First-principles data

With PET-OMat-S (machine-learned potential), we obtain for tetragonal AgPtTi (I4mm, No. 107) (remark: without LO-TO splitting) a highest zone-center phonon of 230 cm⁻¹.
Calculations on monoclinic GeKMg₃P₄Rb (P2, No. 3) (uniaxial strain ε = +1.2% along [001]) with DFT (PBEsol) (remark: without LO-TO splitting) yield a highest zone-center phonon of 374 cm⁻¹.
Calculations on rhombohedral silicon phosphide (R3̄m, No. 166) (external pressure of 4.5 GPa) with r2SCAN+D3(BJ) (remark: without LO-TO splitting) yield a highest zone-center phonon of 582 cm⁻¹. In experiments on SiP (Cmc21) at ambient pressure, the highest zone-centre phonon is 554 cm⁻¹ (polarised Raman).
With DFT (PBEsol), we obtain for cubic RhScZn₄ (F4̄3m, No. 216) (under uniaxial strain of +2.4% in the [001] direction, other dimensions fixed) (remark: without LO-TO splitting) a highest zone-center phonon of 335 cm⁻¹.
With rVV10, we obtain for hexagonal ClI₃Ti (P6₃mc, No. 186) (remark: without LO-TO splitting) a highest zone-center phonon of 437 cm⁻¹.
With r2SCAN+D3(BJ), we obtain for cubic gallium phosphate (F4̄3m, No. 216) (remark: without LO-TO splitting) a highest zone-center phonon of 1196 cm⁻¹.
With DFT (PBEsol), we obtain for NbZrC (P3m1) (remark: without LO-TO splitting) a highest zone-center phonon of 594 cm⁻¹.
With hybrid DFT (HSE06), we obtain for Ca3N2 (P-3m1) (+2.4% biaxial strain in the (10-10) plane) (remark: without LO-TO splitting) a highest zone-center phonon of 431 cm⁻¹.